Simulation summary

Q: What does MS0 give for Al2AsBi(110) surface (I-42d) (film 6.4 angstroms in thickness)?
A: The E_vac − E_CBM is 4.8 eV.

Task: estimate the DFT (PBEsol) result for the (001) facet of La2NiAgZn intermetallic (P2_1/m) (film 20.7 angstroms in thickness).
Answer: E_surf 0.8 J/m^2

Task: estimate the SG4 result for the (101) facet of YHfCu4 intermetallic (P4/mmm) (film 9.3 angstroms in thickness).
Answer: work function 4.2 eV

Q: What does DFT (PBEsol) give for NbNi2Si2 (I4/mmm) (remark: without LO-TO splitting)?
A: The highest optical phonon frequency at Γ is 553 cm-1.

Q: What does r²SCAN+rVV10 give for an atomically thin sheet of ZrReS4 (zirconium rhenium sulfide) (C2/m) (N = 3 layers)?
A: The work function is 6.0 eV.

Task: estimate the DFT (PBEsol) result for Au6InSn3 intermetallic (Cmc2_1).
Answer: Debye temperature Θ_D from the average sound velocity 140.7 K

Task: estimate the DD-r²SCANH result for F substituting for O (4-fold site) in RbScSe2O6 (P63mc) (1 in 24).
Answer: theoretical width of the largest electronic gap close to E_F 3.930 eV, theoretical HOMO-LUMO gap 3.930 eV, total spin moment per cell 1 μ_B and largest on-site spin moment 0.210 μ_B
As measured, undoped RbScSe2O6 (P63mc) has an optical gap of 4.9 eV (298 K, UV-vis diffuse reflectance).

Task: estimate the hybrid DFT (HSE06) result for the point defect Hg_Cd (next to 4 Te) in Mg2Cd2SeTe3 (R3m) (1 out of 8).
Answer: theoretical width of the largest electronic gap close to E_F 1.425 eV and theoretical HOMO-LUMO gap 1.425 eV

Task: estimate the DFT (PBEsol) result for the point defect Ga_Cr in MgCrO3 (magnesium chromium oxide) (R-3) (1 out of 8).
Answer: average DOS within approximately ±0.4 eV of the Fermi level 0.466 states/eV per atom, spin polarization around the Fermi energy 100 %, total spin moment per cell 13 μ_B and largest on-site spin moment 1.648 μ_B

Q: What does PET-MAD-S 1.6 (machine-learned potential) give for B2CV6 (R-3)?
A: The formation energy from the elements is -0.3 eV/atom.

Task: estimate the r²SCAN+D3(BJ)-ATM result for the (001) facet of PdIn intermetallic (P2_13) (film 10.4 angstroms in thickness) (remark: doubtful).
Answer: average DOS within approximately ±0.2 eV of the Fermi level 0.323 states/eV per atom

Q: What does hybrid DFT (HSE06) give for the point defect Au_Ru in RuRh2Ga3 intermetallic (P-3m1) (25% Au-doped)?
A: The average DOS within approximately ±0.4 eV of the Fermi level is 0.246 states/eV per atom.

Task: estimate the SevenNet-l3i5 (machine-learned potential) result for the neutral point defect V_Rb (next to 6 O and 3 Pt) in Rb2PdPtO4 (rubidium palladium platinum oxide) (Pm) (pure-element reservoirs, 32-atom supercell).
Answer: formation enthalpy 3.0 eV

Q: What does r²SCAN+SOC give for the point defect Se_Sb in In5NAs3Sb (R3m) (1 out of 4)?
A: The average DOS within approximately ±0.4 eV of the Fermi level is 0.074 states/eV per atom.

Task: estimate the DFT (r2SCAN) result for the (001) surface of Au3In (Pmmn) (20.5 Å film).
Answer: E_surf 0.6 J/m^2

Task: estimate the hybrid DFT (HSE06) result for BeTl2GeTe4(001) surface (I-42m) (film 13.1 angstroms in thickness).
Answer: E_vac − E_CBM 4.3 eV